DFT results

Crystal; Symmetry; System; expt.; Theory; Remark; Result
alpha-Sn; Fd-3m; +6.75% shear strain between [110] and [001]; Sn (alpha (diamond cubic), Fd-3m): highest zone-centre phonon = 196.7 cm⁻¹ (film, 300 K, Raman mapping); PBEsol; without LO-TO splitting; highest-frequency Γ mode without LO–TO splitting 183 1/cm
lead germanide Pb3Ge5; Amm2; biaxial ε_∥ = +1.5%, (010) plane; -; PET-OMat-S (machine-learned potential); doubtful: it relaxed to a cell whose proportions differ from the given one's by over 8%; lowest ω_opt(Γ) (< 0 if imaginary) 17.51 1/cm
Nb4CuSn; I422; on the lattice of Nb4CuGa; -; WC; -; DOS near E_F (about ±0.2 eV) 0.741 states/eV per atom
Cs4TlI4Cl; I4; uniaxially strained by +1.6% along [100]; -; DD-RSH-CAM; -; calculated lowest direct band-gap energy E_dir 6.194 eV